DFT results

Formula	Symmetry	Method	Calculated largest gap near E_F [eV]	Calculated highest occupied to lowest unoccupied eigenvalue gap [eV]	experiment
triclinic CaGe2O5	-	SCAN+rVV10	3.266	3.266	-
CsAuI4O12	C2	B3LYP	4.019	4.019	band gap 2.6 eV